Computed values

Within hybrid DFT (HSE06), Ca2RuGaN in P4/mmm is found to have a mean atomic volume of 18.6 Å³/atom.

Within PET-MAD-S 1.6 (machine-learned potential), orthorhombic Rb4I3BrF4 in Amm2, #38 is found to have a mean atomic volume of 29.4 Å³/atom.

Within DFT (r2SCAN), trigonal VMo3Ga2C2 in P3m1, #156 is found to have a mean atomic volume of 12.8 Å³/atom.

orthorhombic AgAl5 in Pmmm, #47 was studied in PET-OMat-S (machine-learned potential), where its mean atomic volume equals 16.7 Å³/atom.

Within PET-OMAD-S (machine-learned potential), Ti3MoRu2 in Cmmm is found to have a mean atomic volume of 14.5 Å³/atom.

Within DFT-LDA, TiSi2-type titanium digermanide ((100)-plane biaxial strain: -1%) is found to have a mean atomic volume of 15.0 Å³/atom. In the lab, unstrained TiGe2 (Fddd) shows a volume of 15.97 Å³/atom (diffraction).

Within DFT (r2SCAN), trigonal In6N2P3As in P3m1, #156 is found to have a mean atomic volume of 22.6 Å³/atom.

Within hybrid DFT (HSE06), triclinic NaSr2InI2Br4 in P1, #1 (P = 1 GPa) is found to have a mean atomic volume of 38.0 Å³/atom.

AuAsO4 in C2/c was studied in WC (remark: doubtful: it relaxed to a cell whose proportions differ from the given one's by over 8%), where its mean atomic volume equals 16.1 Å³/atom.

Within SevenNet-l3i5 (machine-learned potential), Ta2V3C2N3 in P3m1 is found to have a mean atomic volume of 9.9 Å³/atom.

monoclinic BaHBrCl in Pm, #6 was studied in r2SCAN+SOC, where its mean atomic volume equals 27.2 Å³/atom.

Within vdW-DF-cx, orthorhombic IrPtAl2 in Cmmm, #65 is found to have a mean atomic volume of 14.0 Å³/atom.

CsRbK2O4 in C2 was studied in DFT (PBEsol), where its mean atomic volume equals 21.1 Å³/atom.

Mo2Al in Cmcm was studied in PET-OMat-S (machine-learned potential), where its mean atomic volume equals 15.6 Å³/atom.

Within SevenNet-l3i5 (machine-learned potential), hexagonal CuAl2Si in P6_3/mmc, #194 (remark: doubtful: it relaxed to a cell whose proportions differ from the given one's by over 8%) is found to have a mean atomic volume of 15.8 Å³/atom.

tetragonal PbZnHg2S4 in I-42m, #121 was studied in DFT (r2SCAN), where its mean atomic volume equals 26.0 Å³/atom.

trigonal MoVS2Se2 in P3m1, #156 (P = 2 GPa) was studied in HSE06+D3(BJ), where its mean atomic volume equals 17.0 Å³/atom.

Within PET-OMat-S+D3(BJ) (machine-learned potential), LiYCl4 in C2/m (-1% uniaxial strain along [010]) is found to have a mean atomic volume of 24.5 Å³/atom.

Sr2BiSbO6 in R-3 was studied in MACE-MPA-0 (machine-learned potential), where its mean atomic volume equals 15.3 Å³/atom.

Within PET-MAD-S 1.6 (machine-learned potential), orthorhombic AgAu3SnSb in Pmm2, #25 is found to have a mean atomic volume of 20.6 Å³/atom.

orthorhombic TaWCo4 in Cmmm, #65 was studied in EAM (force field) (remark: doubtful: it relaxed to a cell whose proportions differ from the given one's by over 8%), where its mean atomic volume equals 12.9 Å³/atom.

rhombohedral Al4P3As in R3m, #160 ((0001)-plane biaxial strain: -1%) was studied in OFR2, where its mean atomic volume equals 20.6 Å³/atom.

hexagonal Pb2CGe in P6_3mc, #186 was studied in N12, where its mean atomic volume equals 25.0 Å³/atom.

Within optPBE-vdW, monoclinic Rb2InAlS4 in P2/m, #10 is found to have a mean atomic volume of 24.2 Å³/atom.